First-principles data

RhCo₇ [Fm3̄m, No. 225]
functional: DFT (PBEsol)
lattice parameter a: 7.044 Å
crystal density: 9.796 g/cm3
nearest-neighbor distance averaged over all atoms: 2.490 Å
shortest Rh nearest-neighbour distance: 2.490 Å
longest Rh–X distance (X = first-shell neighbor): 2.490 Å

C6H10O3 [P32], at 2 GPa
functional: r2SCAN+D3(BJ)
lattice parameter a: 9.239 Å
c lattice constant: 5.751 Å
crystal density: 1.525 g/cm3
nearest-neighbor distance averaged over all atoms: 1.126 Å
shortest O nearest-neighbour distance: 0.981 Å
longest O–X distance (X = first-shell neighbor): 1.462 Å
lab value: C6H10O3 (P32) at ambient pressure: a = 9.834, c = 5.995 Å (180 K, diffraction)

Pb₅Se₇ [C2/m, No. 12]
functional: DFT (PBEsol)
remark: doubtful
lattice parameter a: 12.47 Å
c lattice constant: 13.34 Å
conventional-cell β: 102.1 °

Fe5CoRh2 [I4/mmm]
functional: DFT (PBEsol)
lattice parameter a: 5.785 Å
c lattice constant: 5.806 Å
crystal density: 9.296 g/cm3
nearest-neighbor distance averaged over all atoms: 2.508 Å